## Al2Ge2O7(001) in C2/c, film thickness 13.7 Å
HSE06@PBE results
ionization energy: 9.19 eV

## BeS2Se2Zn3(11-20) in R3m, film thickness 7.6 Å
HSE06 results
ionization energy: 6.63 eV

## AuCs3O(10-10) in P63/mmc, film thickness 13.4 Å
HSE06 results
ionization energy: 3.56 eV

## BeHg3S4(100) in I-42m, film thickness 8.4 Å
PBEsol results
ionization energy: 6.20 eV

## AsBa4Se2(110) in Cmcm, film thickness 8.7 Å
HSE12s results
ionization energy: 2.04 eV

## As2YbZn2(11-20) in P-3m1, film thickness 8.3 Å
HISS results
ionization energy: 4.43 eV

## EuKNaNbO5(100) in P4/nmm, film thickness 8.5 Å
HSE06 results
ionization energy: 5.19 eV

## AgS2Sb(001) in P2/c, film thickness 16.2 Å
PBEsol results
ionization energy: 4.79 eV

## Ca2CuFeO3Se(100) in P4/nmm, film thickness 7.6 Å
HSE06 results
ionization energy: 3.52 eV

## SeSn in P21/m, two-dimensional crystal, 2-layer stack
r²SCAN results
remark: doubtful: the cells may differ in a second way, such as a distortion that only some of them made, so their differences needn't come from the stated change
ionization energy: 4.61 eV
measured: SeSn (orthorhombic (GeS-type, Pnma)): ionisation energy = 4.92 eV ((100) face, XPS secondary cut-off)

## AgSe2Y(11-20) in P-3m1, film thickness 8.0 Å
HISS results
ionization energy: 6.24 eV

## Ga3AlN4 in Cm, (010) surface, 6.3 Å film
PBEsol results
ionization energy: 5.93 eV

## RbSbSr(101) in P4/nmm, film thickness 9.3 Å
LDA results
ionization energy: 3.02 eV

## Br6Cs2NaTi(110) in Fm-3m, film thickness 11.5 Å
r²SCAN results
ionization energy: 4.81 eV

## La2O2Sn3Y4(101) in I4/mmm, film thickness 9.1 Å
r2SCAN+rVV10 results
ionization energy: 2.71 eV

## O4SbSc(001) in P21/c, film thickness 7.9 Å
r²SCAN results
ionization energy: 7.03 eV